{"formula": "Sc2AlN3", "sg": "P-3m1", "case": "P3m1 ordered phase, 33% dissimilar pairs", "xc": "DFT (PBEsol)", "configurational energy relative to the ordered P-3m1 structure containing 33% unlike pairs [meV per atom]": 0.095}
{"formula": "cubic SrHfO3", "sg": "Pm-3m", "xc": "PET-OMAD-S+D3(BJ) (machine-learned potential)", "cell volume per atom [Å³/atom]": 13.5}
{"formula": "beta-Si3N4", "sg": "P6_3/m", "case": "P63 before optimization", "lab value": "density 3190 kg/m³ (β, theoretical pore-free density), a = 7.59, c = 2.92 Å (β, powder, X-ray and electron diffraction)", "xc": "DFT (PBE)", "D_calc [g/cc]": 3.104, "mean distance to the closest neighbouring atom [Å]": 1.750, "cell length a [Å]": 7.686, "lattice parameter c [Å]": 2.934, "shortest Si nearest-neighbor distance [Å]": 1.748}
{"formula": "Zr2HfSiO8", "sg": "Cmmm", "xc": "AM05", "effective mass of electrons [m₀]": 0.77}
{"formula": "In2GaAlO6", "sg": "R3", "case": "under biaxial strain of -0.8% in the (0001) plane", "xc": "DFT (PBE)", "effective mass of electrons [m₀]": 0.22}
{"formula": "Cd2BiCl", "sg": "R3m", "xc": "DFT-LDA", "electronic density of states near the Fermi level (within about 0.2 eV) [states/eV per atom]": 0.213, "mean Fermi velocity ⟨vF⟩ [10⁵ m/s]": 4.634}
{"formula": "ZrV3N4", "sg": "Pm-3m", "case": "in the Hf3ZrN4 lattice", "xc": "DFT (PBEsol)", "mean distance to the closest neighbouring atom [Å]": 2.257, "average distance from the V site to its 6 nearest neighbors [Å]": 2.257}
{"formula": "WMoTe4", "case": "sheet", "xc": "DFT (PBEsol)", "electronic density of states near the Fermi level (within about 0.2 eV) [states/eV per atom]": 0.198}
{"formula": "Cd3SeTe2", "sg": "I-4m2", "xc": "DFT (PBE)", "theoretical energy band gap [eV]": 0.59}
{"formula": "HfZrW2Cr2", "sg": "Imm2", "xc": "SevenNet-0 (machine-learned potential)", "cell volume per atom [Å³/atom]": 16.9}
{"formula": "Zn5SSe4", "sg": "R3m", "xc": "PET-OMat-S (machine-learned potential)", "cell volume per atom [Å³/atom]": 22.9}
{"formula": "CuAl2-type Zr2Ni", "case": "under biaxial strain of +1.6% in the (001) plane", "xc": "DFT (PBE)", "strain component in the direction normal to (001) [%]": -1.685}
{"formula": "NbTi3Si3Ge", "sg": "Pm", "xc": "DFT (PBEsol)", "cell length a [Å]": 4.403, "b [Å]": 3.582, "lattice parameter c [Å]": 7.530, "D_calc [g/cc]": 5.502, "mean distance to the closest neighbouring atom [Å]": 2.577, "angle β between the conventional lattice vectors a and c [deg]": 90.78}
{"formula": "Hf3NbO8", "sg": "P4/mmm", "xc": "MACE-MPA-0 (machine-learned potential)", "bulk modulus B0 [GPa]": 265}
{"formula": "Al4Se3S", "sg": "P3m1", "case": "under biaxial strain of +1.5% in the (0001) plane", "xc": "MACE-MPA-0+D3(BJ) (machine-learned potential)", "strain energy [meV per atom]": 3.746, "average in-plane normal stress (+ tensile, − compressive) [GPa]": 1.593}
{"formula": "LiCa2In", "sg": "Fm-3m", "xc": "DFT (PBEsol)", "cell volume per atom [Å³/atom]": 27.7}
{"formula": "Nb3TaC4", "sg": "R-3m", "xc": "PET-OMat-S (machine-learned potential)", "cell volume per atom [Å³/atom]": 11.4}
{"formula": "WMoS2Te2", "sg": "Cm", "case": "+1.5% biaxial strain parallel to (100), zero out-of-plane strain", "xc": "r2SCAN+D3(BJ)", "harmonic mean of the directional hole effective masses [m₀]": 1.174, "strain energy [meV per atom]": 5.780, "average in-plane normal stress (+ tensile, − compressive) [GPa]": 2.835}
{"formula": "TiWO4", "sg": "Cmmm", "case": "in the TiVO4 lattice", "xc": "DFT (PBEsol)", "theoretical energy band gap [eV]": 0.00}
{"formula": "Ga3AlP3As", "sg": "R3m", "case": "under biaxial strain of +2% in the (0001) plane", "xc": "DFT (PBEsol)", "strain component in the direction normal to (0001) [%]": -0.914}
{"formula": "TiPtAl2", "sg": "Fm-3m", "xc": "PET-OMat-S (machine-learned potential)", "shear modulus (VRH average) [GPa]": 40.63, "aggregate Young's modulus Y (VRH) [GPa]": 110.9, "elastic stiffness constant C11 [GPa]": 177.0, "elastic stiffness constant C12 [GPa]": 117.0, "elastic stiffness constant C44 [GPa]": 49.74, "Voigt-Reuss-Hill Poisson ratio ν_VRH": 0.365}
{"formula": "NiCu7", "sg": "C2/m", "case": "+2.4% biaxial strain in the (001) plane, other dimensions held", "xc": "PET-OMat-S (machine-learned potential)", "strain energy [meV per atom]": 13.77, "average in-plane normal stress (+ tensile, − compressive) [GPa]": 7.336}
{"formula": "Ba2ZrTiO6", "sg": "Fm-3m", "case": "+0.5% uniaxial strain along [001]", "lab value": "unstrained Ba2ZrTiO6 (alloy, Pm-3m): band gap 3.3 eV (diffuse reflectance)", "xc": "DFT (PBEsol)", "theoretical energy band gap [eV]": 2.32}
{"formula": "BaEu3O4", "sg": "Pm-3m", "xc": "PBEsol+U", "largest local magnetic moment (spin contribution) [μB]": 6.731}